Computed values

HISS gives Si-III an average volume per atom of 18 A^3/atom. In the lab, it shows a volume of 18.26 Å³/atom (diffraction).
r2SCAN gives orthorhombic W2CoAg in Pmm2 (pressurized to 6 GPa) an average volume per atom of 14 A^3/atom.
PET-OMat-S (machine-learned potential) predicts that rhombohedral PdPt3GeSi3 in R3m has an average volume per atom of 16 A^3/atom.
SevenNet-l3i5 (machine-learned potential) predicts that orthorhombic Ni6Pd2Sn3Sb in Pmm2 (under uniaxial strain of -0.5% in the [001] direction) has an average volume per atom of 16 A^3/atom.
BLYP gives trigonal Ca6SbP5 in P31m an average volume per atom of 27 A^3/atom.
PBEsol gives orthorhombic Zr4FeCu3 in Pmmm an average volume per atom of 16 A^3/atom.
PET-OMAD-S (machine-learned potential) predicts that orthorhombic NbNi2Al8 in Immm has an average volume per atom of 15 A^3/atom.
r2SCAN+SOC gives tetragonal Ga4SbSe3 in I4/mmm an average volume per atom of 21 A^3/atom.
rev-vdW-DF2 predicts that monoclinic W2VS3Se3 in Cm (+1.5% equibiaxial strain in (100)) has an average volume per atom of 19 A^3/atom.
PBEsol gives Y2SiCrO8 in I-4 (at 2 GPa) an average volume per atom of 11 A^3/atom.
r2SCAN+SOC predicts that Al4BP5 in R3m has an average volume per atom of 19 A^3/atom.
r2SCAN gives Au2HfSe3 in C2/m an average volume per atom of 24 A^3/atom.
r2SCAN gives WIn2OF5 in I4mm (at 3 GPa) an average volume per atom of 16 A^3/atom.
HSE06 predicts that monoclinic Pb3SnSe4 in C2/m (pressurized to 3 GPa) has an average volume per atom of 27 A^3/atom.
r2SCAN+rVV10 predicts that LiYbMn2P2 in P-3m1 (remark: not the ground state; doubtful) has an average volume per atom of 14 A^3/atom.
HSE06 gives trigonal Nb3WAl2C2 in P3m1 an average volume per atom of 14 A^3/atom.